Simulation summary

According to r²SCAN+SOC, Sc₃K₃Se₂STe₃ (Cm, #8) has a volume of 29 Å³ per atom.
According to r²SCAN, Li7O2Cl3 (I4/mmm) (at 6 GPa) has a volume of 11 Å³ per atom.
At the PBEsol level, Ag₃CoC₆As₆ (P3̄1m, #162) shows a volume of 21 Å³ per atom.
At the r²SCAN level, MgRbSbI₆ (P312, #149) (under an applied pressure of 2 GPa) shows a volume of 40 Å³ per atom.
According to PBEsol, Pd₂MgSr (R3̄m, #166) has a volume of 23 Å³ per atom.
According to r²SCAN+SOC, AgSc₂C (R3̄m, #166) has a volume of 17 Å³ per atom.
At the r²SCAN level, InGa5Sb6 (P3m1) shows a volume of 30 Å³ per atom.
According to LDA, A15 trichromium silicide (-2.4% isotropic strain within the (110) plane) has a volume of 11 Å³ per atom. When unstrained Cr3Si (Pm-3n) is measured, the volume is 11.81 Å³/atom (diffraction).
According to r²SCAN, CdSiPBi (I2₁2₁2₁, #24) (uniaxially strained by +2.4% along [010]) has a volume of 27 Å³ per atom.
According to HSE06, HgAgNaGeSSe₃ (P1, #1) has a volume of 27 Å³ per atom.
At the mBEEF level, PbSbO₂I (P2₁/m, #11) shows a volume of 26 Å³ per atom.
According to PET-OMat-S+D3(BJ) (machine-learned potential), potassium peroxide (C2/m, #12) has a volume of 20 Å³ per atom. Experiment gives KO (Cmce) a volume of 19.10 Å³/atom (diffraction).
According to r²SCAN, MgMnTeO6 (P312) (remark: not the ground state) has a volume of 11 Å³ per atom.
According to r²SCAN+rVV10, Mg2Cd2HgSe5 (Imm2) has a volume of 28 Å³ per atom.
At the HSEsol level, Pt₅ZnP (P4/mmm, #123) shows a volume of 15 Å³ per atom.
According to r²SCAN, ordered Cd₀.₇₅Hg₀.₂₅Se (R3m, #160) has a volume of 29 Å³ per atom.
According to PBEsol, PdBaTe (Cmcm, #63) has a volume of 28 Å³ per atom.
At the PBEsol level, NbHfF₆ (Fm3̄m, #225) (remark: doubtful: a missing or small moment may come from starting with too little spin, or none) shows a volume of 18 Å³ per atom.
At the PBEsol level, hafnium germanate (Pmmm, #47) shows a volume of 11 Å³ per atom. Experimentally, HfGeO4 (I41/a) has a volume of 10.34 Å³/atom (diffraction).
According to PET-MAD-S 1.6 (machine-learned potential), LiScBaSSe₂ (Cmcm, #63) (+2% isotropic strain within the (100) plane) has a volume of 24 Å³ per atom.
According to PBEsol, Lu5ScBi3Te3 (Cm) has a volume of 27 Å³ per atom.
According to r²SCAN+D3(BJ), N3SO2F (Cc) (at 1.5 GPa) has a volume of 13 Å³ per atom.
According to PET-OMAD-S (machine-learned potential), CaMgGe (Pnma) has a volume of 23 Å³ per atom.
At the HSE06 level, α-molybdenum monoboride (+0.8% isotropic strain within the (100) plane) shows a volume of 10 Å³ per atom. Experiment gives unstrained MoB (I41/amd) a volume of 10.23 Å³/atom (diffraction).